Computed values

At the GFN1-xTB (tight binding) level, Ag3CuBr4 [#166] shows an elastic stiffness constant C33 of 74.42 GPa and an elastic stiffness constant C44 of 17.95 GPa.
At the GGA-PBEsol level, Lu2ScAlO6 [R-3] shows a unit-cell parameter a of 5.434 Å, a c of 13.13 Å, a ρ of 7.681 g/cc, an average nearest-neighbor distance of 1.980 Å, a shortest O–neighbor distance in the first coordination shell of 1.910 Å and a d_max from O to its first coordination shell of 2.392 Å.
At the GGA-PBE level, HfWSbP [#44] (+1.2% isotropic strain within the (001) plane) shows an atomic volume of 19.1 Å3/atom.
According to GGA-PBE, cadmium(II) chloride [#136] has an atomic volume of 27.0 Å3/atom. As measured, CdCl2 (R-3m) has a volume of 24.94 Å³/atom (diffraction).
At the GGA-PBEsol level, CdCoO2 [#166] (under biaxial strain of -3.6% in the (11-20) plane, other dimensions fixed) shows an average nearest-neighbor distance of 2.091 Å, a shortest O–neighbor distance in the first coordination shell of 2.036 Å and a d_max from O to its first coordination shell of 2.284 Å.
At the PET-OMAD-S (machine-learned potential) level, titanium monosilicide [#65] (remark: without LO-TO splitting) shows a highest optical phonon frequency at Γ of 368 cm⁻¹.
At the PET-OMat-S (machine-learned potential) level, Co2Ni2Mn [#166] shows an atomic volume of 10.8 Å3/atom.
According to PET-MAD-S 1.6 (machine-learned potential), Co2SbAsS2 [P21] (+1.6% biaxial strain in the (001) plane) has an atomic volume of 15.9 Å3/atom.
According to PET-MAD-S 1.6 (machine-learned potential), Zr2TiN3 [#12] has a modulus of rigidity (Hill average) of 137.3 GPa and a VRH Young's modulus of 340.4 GPa.
At the GGA-PBE level, Ga2AlPAs2 [#6] (+2% isotropic strain within the (001) plane) shows a hole effective mass m_h* harmonically averaged over directions of 0.171 m_e.
At the r2SCAN meta-GGA level, K4ZnAsP [#160] (uniaxially strained by +3% along [11-20], zero transverse strain) shows a CBM effective mass of 0.28 m_e.
At the GFN1-xTB (tight binding) level, AlB5N6 [#38] (remark: doubtful: it relaxed to a cell whose proportions differ from the given one's by over 8%) shows an atomic volume of 10.9 Å3/atom.
According to GGA-PBEsol, Ba2HfZrO6 [#225] has a CBM effective mass of 0.47 m_e.
According to GGA-PBEsol, Ca3VN3 [#63] has a unit-cell parameter a of 8.427 Å, a unit cell dimension b of 10.26 Å, a c of 5.018 Å, a ρ of 3.264 g/cc and an average nearest-neighbor distance of 2.066 Å. In experiments on it, a = 8.544, b = 10.38, c = 5.064 Å (diffraction, on the paper's own axes).
At the PBE+D3(BJ) level, TiS2 [P-3m1] (+3% biaxial strain in the (0001) plane) (remark: doubtful) shows a density of states within about 0.2 eV of the Fermi energy of 0.144 states/eV per atom.
According to GGA-PBE, CdZn3O4 [#6] has a mean bond length between the Cd site and its 4 nearest neighbours of 2.200 Å.
According to GGA-PBE, Cu2AuCl3 [#164] (remark: doubtful) has a density of states within about 0.2 eV of the Fermi energy of 0.195 states/eV per atom.
According to rigid-ion Morse (force field), ferroelectric orthorhombic zirconium oxide (-1% isotropic strain within the (100) plane) has an atomic volume of 11.3 Å3/atom. As measured, unstrained ZrO2 (Pca21) has a volume of 11.28 Å³/atom (diffraction).
According to PET-MAD-S 1.6 (machine-learned potential), Ba3SrTa2O9 [#164] (under biaxial strain of +1.6% in the (11-20) plane, other dimensions fixed) has an elastic strain energy of 5.174 meV/atom and a half-trace of the in-plane stress tensor (compression negative) of 3.181 GPa.
According to r2SCAN meta-GGA, HfSTe [#186] (remark: doubtful: it includes the strain energy of another functional's geometry) has an E_form of -1.19 eV/atom.
According to GGA-PBE, a sheet of TiReS4 has a density of states within about 0.2 eV of the Fermi energy of 0.300 states/eV per atom.
At the GGA-PBEsol level, AuSn4 [Ccce] (on the lattice of PdSn4) shows a density of states within about 0.2 eV of the Fermi energy of 0.420 states/eV per atom.
At the GGA-PBEsol level, CuInO3 [R3m] (-0.8% uniaxial strain along [0001]) shows an atomic volume of 11.3 Å3/atom.
According to HSE06 hybrid DFT, a nanosheet of HfSnS4 has an electron affinity χ of 5.97 eV.
At the GGA-PBE level, a nanosheet of SnPtTe4 shows an electron affinity χ of 4.08 eV.
At the GGA-PBE level, B1 zinc(II) oxide (+4.5% [110]/[001] shear strain) shows a static ε_r of 30.6. In experiments on unstrained ZnO (wurtzite, P63mc), the static permittivity is 8.5 (298 K).
At the GGA-PBE level, SnGeSe2 [#166] shows a unit-cell parameter a of 4.134 Å, a c of 20.34 Å, a ρ of 5.781 g/cc and an average nearest-neighbor distance of 2.894 Å.
At the r2SCAN meta-GGA level, MgSiAs2O8 [Amm2] (+1% uniaxial strain along [010]) shows a d_max from Si to its first coordination shell of 1.863 Å and a mean strain normal to the load axis of -0.228 %.
According to r2SCAN+rVV10, SnPtS2Se2 [C2/m] (remark: doubtful: it includes the strain energy of another functional's geometry) has an E_form of -0.52 eV/atom.
At the HSE06 hybrid DFT level, Ge3Si3N8 [#146] shows a calculated minimum direct band gap of 4.775 eV.
According to GGA-PBE, Cu2ScGaO4 [#164] has a modulus of rigidity (Hill average) of 49.83 GPa, a VRH Young's modulus of 133.6 GPa, an elastic stiffness constant C11 of 200.4 GPa, an elastic stiffness constant C12 of 74.16 GPa and an elastic stiffness constant C13 of 94.55 GPa.
According to PBEsol+D3(BJ), In2GaAl3N6 [#157] (ordered, space group P31m, 33% unlike pairs) (remark: doubtful: it includes the strain energy of another functional's geometry) has a ΔE relative to the P31m ordered structure (67% unlike pairs) of 8.648 meV/atom.